First-principles data

WPt$_{3}$ (I4/mmm), (001) plane strained biaxially by -2.25%, remaining dimensions unchanged; GGA-PBE; lowest optical phonon at the zone centre (negative if imaginary): 119.2 cm⁻¹
BCT-zinc(II) oxide; vdW-DF-cx; volume: 12.6 Å³/atom; vs measured: ZnO (P63mc): volume 11.90 Å³/atom (293 K, diffraction)
Sn$_{4}$AlInN$_{2}$ (P$\bar{6}$m2); LDA; volume: 19.3 Å³/atom
Sr$_{2}$TiNbO$_{6}$ (P4/mmm), +0.75% biaxial strain parallel to (001); GGA-PBE; density of states within about 0.2 eV of the Fermi level: 0.208 states/eV per atom; energy relative to the unstrained cell: 1.448 meV/atom; mean in-plane stress, positive in tension: 2.682 GPa
Ge2SiN4 (Pm), +3.6% shear strain between [001] and [010]; MACE-MPA-0 (machine-learned potential); energy relative to the unstrained cell: 3.285 meV/atom; shear stress: 2.469 GPa
thallium metal (P6$_{3}$/mmc), +1% biaxial strain parallel to (0001); r²SCAN (remark: doubtful: the k-mesh, or the interpolation on it, may be too coarse); volume: 30.6 Å³/atom; vs measured: unstrained Tl (P63/mmc): volume 28.57 Å³/atom (297 K, diffraction)
InScN$_{2}$ (Pna2$_{1}$), +2.4% [100] uniaxial strain; GGA-PBEsol; longest distance from In to its first shell of neighbours: 2.181 Å; mean transverse strain: -1.004 %
CrNbN$_{2}$ (R$\bar{3}$m); LAK; density of states within about 0.2 eV of the Fermi level: 0.455 states/eV per atom; mean Fermi velocity: 4.511 10⁵ m/s; spin polarisation near the Fermi level: 32.32 %; largest spin moment on one atom: 2.515 μB
FePSe$_{3}$ (R$\bar{3}$), at 3 gigapascals; r²SCAN+rVV10 (remark: doubtful); density of states within about 0.2 eV of the Fermi level: 0.341 states/eV per atom
K$_{2}$MnCoF$_{6}$ (P4/mmm), +2.4% [100] uniaxial strain; GGA-PBEsol (remark: not the ground state); density of states within about 0.2 eV of the Fermi level: 0.551 states/eV per atom; spin polarisation near the Fermi level: -70.36 %; largest spin moment on one atom: 3.965 μB; energy relative to the unstrained cell: 1.860 meV/atom; uniaxial stress, positive in tension: 1.727 GPa
Pb$_{2}$BiTaO$_{6}$ (Amm2); GGA-PBEsol; hole mass (harmonic mean over directions): 0.599 m_e
Nb$_{3}$Cr$_{2}$N$_{5}$ (C2/m); GGA-PBE; density of states within about 0.2 eV of the Fermi level: 0.476 states/eV per atom; spin polarisation near the Fermi level: 18.21 %; largest spin moment on one atom: 2.175 μB